RhUS3 (Pnma): calculated and measured properties

Volume: calculated: DFT-r2SCAN 18.67 Å³/atom | experiment: 18.34 Å³/atom (diffraction)